Computed values

Formula & Symmetry & System & Functional & Remark & Result & experimental value \\
\hline
Zr3Ru4Ga & P4/mmm & neutral Ga-on-Zr antisite (8-fold site), 32-atom cell & r2SCAN & - & average outward displacement of the defect's nearest neighbors -0.011 Å; maximum change in position of a host atom 0.104 Å & - \\
tetragonal Cr2MoNbC2 & P4mm & neutral chromium monovacancy (site 2 of 2), 24-atom cell & PBEsol & - & DOS within ~0.4 eV of E_F 0.593 states/eV per atom & - \\
BeO & F-43m & (110) surface, 5.4 Å film & LAK & - & CBM depth below vacuum 1.35 eV & BeO (P63mc): electron affinity 1.5 eV \\
tetragonal FeAcSrO4 & I4mm & zinc incorporated on the iron sublattice, 1 in 5 & r2SCAN & - & cell length a 3.864 Å; c 13.22 Å; ⟨d_NN⟩ (dopant site, 4-fold coordination) 2.007 Å; per-atom volume change ΔV/V_0 -0.330 % & - \\
La2Pd6Al & - & (10-10) film, about 10 Å thick (on the ordered crystal's own axes), with Y for the outermost La & HSE06 & - & DOS within ~0.2 eV of E_F 0.322 states/eV per atom & - \\
rhombohedral Ga4RhRu2Sc & R-3m & - & r2SCAN+D3(BJ)-ATM & - & DOS within ~0.4 eV of E_F 0.310 states/eV per atom & - \\
orthorhombic disodium acetylide (010) surface & Immm & 16.2 Å film & HSE06 & - & surface energy γ 0.52 J m⁻² & - \\
trigonal Al2Ga4PSb5 & P3m1 & germanium incorporated on the gallium sublattice (site 4 of 4), 1 in 12 & r2SCAN & doubtful & maximum spin magnetic moment on a single atom 0.041 Bohr magnetons & - \\
monoclinic Sn2CaK2S4 (100) surface & C2/m & 13.0 Å film & WC & - & calculated band-gap energy 1.16 eV & - \\
hexagonal caesium hydride (10-10) surface & P6_3/mmc & 14.9 Å film & SCAN & doubtful: it includes the strain energy of another functional's geometry & surface energy γ 0.19 J m⁻² & - \\
BaYZn2Ge2 & P-3m1 & (11-20) surface, 4.2 Å film & PBEsol & - & DOS within ~0.2 eV of E_F 0.828 states/eV per atom & - \\
defect chalcopyrite zinc selenogallate & - & cadmium incorporated on the zinc sublattice, 1 in 5 & r2SCAN & - & substitution energy E_sub 0.20 eV & - \\
trigonal Zn8IrMg3 & P3m1 & neutral zinc monovacancy (site 3 of 4), 36-atom cell & HSE06 & - & DOS within ~0.4 eV of E_F 0.210 states/eV per atom & - \\
tetragonal Al2CuMo5 & P-4m2 & neutral molybdenum monovacancy (next to 4 Al, 2 Cu and 8 Mo), 32-atom cell, from the pure elements & PET-OMat-S (machine-learned potential) & - & formation enthalpy 2.36 eV & - \\
TiCo7Al8 & I4/mmm & close pair & BEEF-vdW & - & DOS within ~0.4 eV of E_F 0.628 states/eV per atom & - \\
orthorhombic dimagnesium silicate (010) surface & Fddd & 9.3 Å film & PBEsol & - & calculated E_g (direct) 3.765 eV & bulk Mg2SiO4 (Pnma): optical gap 8.4 eV (optical absorption and reflectivity) \\
CaIrO4 & P21/c & - & HSE06 & - & net spin moment 0.17 μ_B/atom & - \\
tetragonal Zr5Te4 & I4/m & tantalum incorporated on the zirconium sublattice (12-fold site), 10% Ta & HSE06 & - & DOS within ~0.4 eV of E_F 0.429 states/eV per atom & - \\
Sc6InAl5 & C2/m & Ga substituting for Al (site 3 of 3), 1 in 10 & r2SCAN & - & DOS within ~0.4 eV of E_F 0.503 states/eV per atom & - \\
orthorhombic AlAu2Ba6 (100) surface & Fmmm & 11.4 Å film & vdW-DF2 & - & workfunction 2.88 eV & - \\
monazite-type LaAsO4 & P21/c & Si substituting for As, 1 in 4 & r2SCAN+D3(BJ) & - & total spin magnetic moment of the cell 1 Bohr magnetons; maximum spin magnetic moment on a single atom 0.617 Bohr magnetons & - \\
orthorhombic In3PAs2 (100) surface & Imm2 & 8.5 Å film & r2SCAN & - & mean nearest-neighbor separation 2.566 Å; slab thickness between the outermost nuclei 7.018 Å; smallest interatomic separation 2.522 Å & - \\
orthorhombic GaInPSb & I2_12_12_1 & silicon incorporated on the phosphorus sublattice, 1 in 8 & r2SCAN & - & cell length a 5.977 Å; b-axis length 5.988 Å; c 12.12 Å; ⟨d_NN⟩ (dopant site, 4-fold coordination) 2.503 Å; per-atom volume change ΔV/V_0 0.354 % & - \\
hexagonal WCoP2 (11-20) surface & P6_3/mmc & 6.5 Å film & r2SCAN & - & surface energy γ 2.39 J m⁻² & - \\
hexagonal zinc telluride & P6_3mc & scandium incorporated on the zinc sublattice, 1 in 18 & r2SCAN & doubtful: the moment doesn't fit the electron count, so bands are partly filled on this k-mesh & total spin magnetic moment of the cell 0.750 Bohr magnetons; maximum spin magnetic moment on a single atom 0.462 Bohr magnetons & - \\
HfTiCoIn & P4mm & - & HSE06 & doubtful: it includes the strain energy of another functional's geometry & formation enthalpy -0.26 eV per atom & - \\
orthorhombic sodium borofluoride (100) surface & - & 6.8 Å film & MACE-MPA-0 (machine-learned potential) & - & surface energy γ 0.15 J m⁻² & - \\
SrMgAg5 & I-4m2 & (100) surface, 7.2 Å film & r2SCAN & doubtful & workfunction 3.95 eV & - \\
orthorhombic Al2Ni10SeS3 & Amm2 & - & mBEEF & doubtful: it includes the strain energy of another functional's geometry & formation enthalpy -0.47 eV per atom & - \\
Lu4Co2Sn5 & C2/m & - & SCAN+rVV10 & doubtful: it includes the strain energy of another functional's geometry & formation enthalpy -0.56 eV per atom & - \\
cubic Pb5Sn3Cu4 & P-43m & - & HSE06 & - & formation enthalpy 0.12 eV per atom & - \\
HfTa2TiSi2 & Pmc21 & - & MACE-MPA-0 (machine-learned potential) & - & volume per atom 16.6 Å³ per atom & - \\